Calculations on Cs2CdPbCl6 (Fm-3m) with HSE06 yield a computed min. direct gap of 4.343 eV.
With GLLB-SC, we obtain for SiGe3C4 (P-43m) (under biaxial strain of +3% in the (111) plane) a computed min. direct gap of 2.562 eV.
Calculations on cubic barium titanate (Pm-3m) with PBEsol0 yield a computed min. direct gap of 3.903 eV. As measured, it has a band gap of 3.41 eV (thermal gap from high-temperature equilibrium conductivity (above 600 C), conductivity minimum vs PO2).
With HSEsol, we obtain for Na2H2OSe (Pm) a computed min. direct gap of 3.873 eV.
With GLLB-SC, we obtain for Cd2SnMgO4 (Pmm2) (-0.8% biaxial strain in the (001) plane) a computed min. direct gap of 2.717 eV.
Calculations on WMoS4 (P-6m2) (under biaxial strain of -3% in the (0001) plane) with B3PW91 yield a computed min. direct gap of 3.041 eV. In the lab, unstrained Mo0.5W0.5S2 (alloy, P63/mmc) shows a smallest direct gap of 1.86 eV (300 K, A exciton transition energy, exciton binding not added).
With r2SCAN, we obtain for cubic perovskite rubidium lead bromide (2 GPa) a computed min. direct gap of 1.657 eV.
Calculations on wurtzite gallium phosphide (P63mc) ([1-100] axis strained uniaxially by +1.5%) with GW (G0W0@PBE) yield a computed min. direct gap of 1.983 eV. In experiments on GaP (P63mc), the band gap is 2.19 eV (nanostructure, film, 10 K, photoluminescence excitation).
With r²SCAN0, we obtain for ferroelectric LiTaO3 (R3c) a computed min. direct gap of 6.388 eV. In the lab, it shows a smallest direct gap of 4.9 eV (298 K).
Calculations on a 2D sheet of VReS4 (in-plane εxx = εyy = +1%) with AM05 yield a computed min. direct gap of 1.349 eV.
With GW (G0W0@PBE), we obtain for Cd2SeTe (R3m) a computed min. direct gap of 0.859 eV.
With HSE06@PBE, we obtain for tetragonal hafnium oxide (under biaxial strain of -1% in the (001) plane) a computed min. direct gap of 6.496 eV. Experiment gives unstrained HfO2 (monoclinic, P21/c) a smallest direct gap of 5.61 eV (powder, 300 K, diffuse reflectance).
Calculations on SnSiO4 (Cmmm) (keeping the GeSiO4 lattice) with PBE0 yield a computed min. direct gap of 6.785 eV.
Calculations on hafnium titanate (HfTiO4) (I41md) (under biaxial strain of +0.75% in the (001) plane) with HSE06 yield a computed min. direct gap of 4.081 eV.
With PBE, we obtain for CsSi (I41/acd) a computed min. direct gap of 1.115 eV.
Calculations on spinel sodium tungstate with HSE06@PBE yield a computed min. direct gap of 6.504 eV.